Formula; Space group; Case; experimental value; Theory; Result
rhombohedral ordered In0.75Al0.25As; R3m, #160; -; -; DD-r²SCANH+SOC; theoretical smallest direct gap 0.783 eV
BSb; P42/mnm; -; -; GGA-PBEsol; theoretical smallest direct gap 0.717 eV
MgHg4SeTe4; Imm2; at 1 GPa; -; LC-ωPBE; theoretical smallest direct gap 4.737 eV
ZnGa2SiN4; I-42m; on the lattice of ZnGa2GeN4; -; TPSS; theoretical smallest direct gap 2.233 eV
tetragonal LuTeCl; P4/nmm, #129; fixed CeTeCl cell; -; PBEsol+SOC; theoretical smallest direct gap 0.477 eV
tetragonal silver niobate; P4mm, #99; -; AgNbO3 (Pbcm): band gap 2.8 eV (polycrystal, UV-vis absorption); M06-SX; "theoretical smallest direct gap 3.846 eV; median energy of the optical transitions 8.248 eV"
cubic zinc telluride; -; +0.75% [110]/[001] shear strain; unstrained ZnTe (F-43m): band gap 2.26 eV (298 K); GLLB-SC; theoretical smallest direct gap 1.927 eV
1T-hafnium diselenide; -; -1% uniaxial deformation along [0001]; unstrained HfSe2 (1T, P-3m1): smallest direct gap 2.02 eV (reflectivity); r²SCAN+rVV10; theoretical smallest direct gap 1.732 eV
triclinic ordered RuAl0.75In2.25; P1, #1; (001) biaxial strain, ε = +2.4%; -; HSE; theoretical smallest direct gap 0.950 eV
LaPbO2Cl; I4mm; -; -; LDA; theoretical smallest direct gap 3.150 eV
orthorhombic BaCaBeSb2; Cmc21, #36; -; -; HSE; theoretical smallest direct gap 0.847 eV
tetragonal RaAuSeF; P4/nmm, #129; (110) biaxial strain, ε = -1.5%; -; HSE; "theoretical smallest direct gap 1.069 eV; energy relative to the unstrained cell 1.773 meV/atom; mean in-plane stress, positive in tension -0.807 GPa"
monoclinic ordered InGaS2.5Se0.5; C2, #5; -4.5% uniaxial deformation along [100]; -; HSE; "theoretical smallest direct gap 1.147 eV; energy relative to the unstrained cell 12.61 meV/atom; uniaxial stress, positive in tension -4.517 GPa"
orthorhombic Al6PAs4Sb; Pmm2, #25; fixed Ga6PAs4Sb cell; -; HSE; theoretical smallest direct gap 1.658 eV
hexagonal zirconium disulfide; P63mc, #186; -; -; HSEsol; theoretical smallest direct gap 2.363 eV
rhombohedral ordered Sc0.5In0.5N; R3m, #160; -; -; GW (G₀W₀@HSE06); theoretical smallest direct gap 2.467 eV